DFT results

Formula & Space group & Case & Functional & Remark & Result & lab value \\
\hline
Ag₅Ba₂S₆Y & C2/m, no. 12 & under biaxial strain of -0.5% in the (010) plane & PBEsol & - & volume per atom 22.0 Å^3/atom & - \\
Mg₂RhSr & R3m, no. 160 & - & r2SCAN+SOC & - & ΔH_f -0.23 eV per atom & - \\
O₆SnSr₂Ti & C2/m, no. 12 & - & HSE06 & - & calculated E_gap 4.69 eV & - \\
MoV₅ & P3̄m1, no. 164 & under biaxial strain of +1.2% in the (0001) plane & r2SCAN & - & unit-cell edge length a 4.303 angstrom; c-axis length 5.109 angstrom; mass per unit volume 7.106 g/cm³; avg. NN distance r_NN 2.512 angstrom; minimum first-shell coordination distance d_min of V 2.491 angstrom; d_max from V to its first coordination shell 3.052 angstrom & - \\
CNNaO & R3m, no. 160 & - & PBEsol & - & ΔH_f -0.97 eV per atom & formation enthalpy = -405 kJ/mol (298.15 K, critically evaluated thermochemical data) \\
BaLaPd₂ & P4/mmm, no. 123 & - & WC & - & ΔH_f -0.68 eV per atom & - \\
Al₃AsNP & Imm2, no. 44 & -1% uniaxial strain parallel to [010] & r2SCAN & - & d_max from N to its first coordination shell 2.028 angstrom; average lateral strain 0.301 % & - \\
B₂BaO₃S₃Zr & P1, no. 1 & - & PBEsol & - & G_VRH 27.44 GPa; Hill Young's modulus E_H 70.93 GPa; Voigt-Reuss-Hill Poisson ratio ν_VRH 0.292; isotropic aggregate V_P 4.974 km/s; shear sound speed (polycrystalline) 2.695 km/s & - \\
BaCaLi₂Sb₂ & P3̄m1, no. 164 & - & r2SCAN+SOC & - & ΔH_f -1.14 eV per atom & - \\
AsAuCa₂ & Fm3̄m, no. 225 & - & LDA & - & lowest optical phonon frequency at Γ (imaginary shown as negative) 62.22 cm⁻¹ & - \\
MnBeZn2O4 & I-42m & -2.4% uniaxial strain along [110] & CAM-B3LYP & - & lowest optical phonon frequency at Γ (imaginary shown as negative) 158.9 cm⁻¹ & - \\
Co2Sn3Pb & Fmm2 & at 4 GPa & PBEsol & - & D(E) averaged from about 0.2 eV below to about 0.2 eV above E_F 0.511 states/eV per atom & - \\
GaSiTi₄ & I422, no. 97 & - & PBEsol & without LO-TO splitting & highest-frequency Γ mode without LO–TO splitting 402 cm⁻¹ & - \\
ScHfTi2C4 & P2/m & - & MS2 & - & D(E) averaged from about 0.2 eV below to about 0.2 eV above E_F 0.282 states/eV per atom & - \\
B20 AlPt & - & under biaxial strain of +1.6% in the (111) plane & CHGNet 0.3.0 (machine-learned potential) & - & volume per atom 15.0 Å^3/atom & - \\
CuPd₂Sn & Fm3̄m, no. 225 & - & MACE-MPA-0 (machine-learned potential) & - & ΔH_f -0.40 eV per atom & - \\